Within r2SCAN, BaO3Pd (P63/mmc) is found to have a hole mass (in the ab plane) of 5.9 m_e and a hole mass (along c) of 2.0 m_e.
Al4Co5Mg (P4/mmm) was studied in r2SCAN, where its mean Bader basin volume (Mg) equals 5.0 Å³, its mean Bader basin volume (Co) equals 18.3 Å³ and its mean Bader basin volume (Al) equals 5.1 Å³.
Mn3O8Sn (R-3m) was studied in r2SCAN+U shifted to the HSE06 gap, where its onset of direct absorption at 1 per μm equals 3.72 eV, its calculated onset above band gap equals 0.14 eV, its onset of direct absorption at 10 per μm equals 4.12 eV, its direct absorption at 589 nm equals 0.00 per μm and its efficiency of an ideal solar cell 0.5 μm thick by direct absorption equals 0.5 %.
BaGd2O10Si3 (P21/m) was studied in r2SCAN, where its volume equals 14 Å³/atom. As measured, it has a volume of 13.84 Å³/atom (diffraction).